First-principles data

WC-type HfS in P-6m2 by DFT-r2SCAN -> volume 17.1 Å³ per atom
BT2 (BaTi₂O₅) in Pnma by DFT-r2SCAN -> volume 13.8 Å³ per atom; vs lab value: BaTi2O5 (C2): volume 12.70 Å³/atom (293 K, diffraction)
Ti₃Zn₂ in I4/mmm by DFT-r2SCAN -> volume 15.8 Å³ per atom
half-Heusler MgNiBi in F-43m by DFT-r2SCAN -> volume 19.9 Å³ per atom
Zn3WN4 in Pmn21 by DFT-r2SCAN -> volume 12.2 Å³ per atom
CeRu4Sb12 in Im-3 by DFT-r2SCAN -> volume 23.9 Å³ per atom
Ru₃Pt in P-6m2 by DFT-r2SCAN -> volume 14.0 Å³ per atom
BaMg2F6 in P4/mmm by DFT-r2SCAN -> volume 14.4 Å³ per atom
Cu₂MgSiSe₂S₂ in C2 by r2SCAN+rVV10 -> volume 19.9 Å³ per atom
Ag3PO4 in P-43n by DFT-r2SCAN -> volume 13.6 Å³ per atom; vs lab value: volume 13.68 Å³/atom (diffraction)
RuAsP in P2/m by DFT-r2SCAN -> volume 15.7 Å³ per atom
Ba2CaMgAl2F14 in C2/c by DFT-r2SCAN -> volume 12.8 Å³ per atom; vs lab value: volume 12.85 Å³/atom (diffraction)